How well do first-principles methods describe Sb2Se2Te (R3m)?

### Lattice constant a
| source | value | notes |
|---|---|---|
| PBE+D3(BJ) | 4.107 Å | calculated |
| r2SCAN+rVV10 | 4.118 Å | calculated |
| rev-vdW-DF2 | 4.145 Å | calculated |
| rVV10 | 4.215 Å | calculated |
| r2SCAN+D3(BJ) | 4.111 Å | calculated |
| HSE06+D3 | 4.089 Å | calculated |
| lab | 4.112 Å | diffraction |

### Lattice constant c
| source | value | notes |
|---|---|---|
| r2SCAN+rVV10 | 29.59 Å | calculated |
| PBE+D3(BJ) | 28.6 Å | calculated |
| rVV10 | 29.3 Å | calculated |
| rev-vdW-DF2 | 29.06 Å | calculated |
| HSE06+D3 | 29.55 Å | calculated |
| r2SCAN+D3(BJ) | 29.53 Å | calculated |
| lab | 29.495 Å | diffraction |

### Volume
| source | value | notes |
|---|---|---|
| PET-OMAD-S+D3(BJ) (machine-learned potential) | 26.36 Å³/atom | calculated |
| HSE06+D3(BJ) | 26.79 Å³/atom | calculated |
| PET-MAD-S 1.6+D3(BJ) (machine-learned potential) | 28.89 Å³/atom | calculated |
| SevenNet-l3i5+D3(BJ) (machine-learned potential) | 27.66 Å³/atom | calculated |
| PET-OMat-S+D3(BJ) (machine-learned potential) | 28.05 Å³/atom | calculated |
| PBE+D3 | 28.76 Å³/atom | calculated |
| DFT (r2SCAN) | 30.18 Å³/atom | calculated |
| rev-vdW-DF2 | 28.84 Å³/atom | calculated |
| rVV10 | 30.07 Å³/atom | calculated |
| PBEsol+D3(BJ) | 27.06 Å³/atom | calculated |
| PBE+D3(BJ) | 27.85 Å³/atom | calculated |
| optB88-vdW | 30.39 Å³/atom | calculated |
| DFT (LDA) | 27.43 Å³/atom | calculated |
| r2SCAN+D4 | 29.25 Å³/atom | calculated |
| lab | 28.79 Å³/atom | diffraction |